Computed values

crystal; symmetry; system; theory; remark; calculated E_g [eV]; observed
orthorhombic NaBaBr3; Cmcm; -; DD-RSH-CAM with spin-orbit coupling; -; 6.9; -
BaBe11As2P6; I-4m2; -; r²SCAN+rVV10; -; 0.0; -
cubic Cs2NdIO6; Fm-3m; -; r²SCAN+rVV10; 4f levels left out; 2.7; -
orthorhombic KInSb4; Pnma; -; DFT-r2SCAN; -; 0.5; -
MgTe9; C2; -; DFT-HSE06; -; 1.0; -
orthorhombic CsVN2; Cmce; -; DFT-HSE06; -; 1.9; -
cubic CaAg5; F-43m; -; DFT-PBEsol; -; 0.0; -
orthorhombic Sc2S3; Cmc21; -; HSEsol; -; 2.0; Sc2S3 (Fddd): band gap = 2.53 eV (powder, diffuse reflection spectroscopy)
Cu2GeO3; Cm; no spin; DFT-HSE06; -; 1.9; -
IrBO3; P6322; -; DFT-HSE06; -; 3.2; -
monoclinic Pt2GeP2S; Pc; -; DFT-HSE06; -; 1.4; -
orthorhombic Sc2TeSe2; Immm; -; HSE06+D3; -; 1.1; -
monoclinic InGaTe3Se2; Cm; -; DFT-HSE06; -; 1.1; -
IrAsS; Pca21; -; DFT-HSE06; -; 2.2; -
IrSbAs; P21/c; -; DFT-HSE06; -; 1.3; IrSbAs (phase not stated): band gap = 0.4 eV (ceramic, thermal gap, approximate, from data up to 800 K, resistivity vs temperature)
trigonal TeS2; P-3m1; -; DFT-HSE06; -; 0.6; -
CaWO4; C2/m; -; DFT-r2SCAN; -; 5.0; -
ullmannite-type IrSbSe; -; -; DFT-r2SCAN; -; 1.5; -
monoclinic Lu2SiPO6N; Cm; -; DFT-HSE06; -; 5.6; -
TlRh5S8; C2/m; -; DFT-r2SCAN; -; 0.5; -
monoclinic TlSbP2S6; P21; -; DFT-r2SCAN; -; 2.4; band gap = 2.34 eV (powder, diffuse reflectance)
monoclinic HgS; C2/c; -; DFT-HSE06; -; 2.3; HgS (phase not stated): band gap = 2.0 eV (pigment vermilion)
rhombohedral La2Al3Th2Si3O5; R-3m; -; DFT-HSE06; -; 0.0; -
triclinic CuAl3SiAs4Se; P1; -; DFT-r2SCAN; -; 1.4; -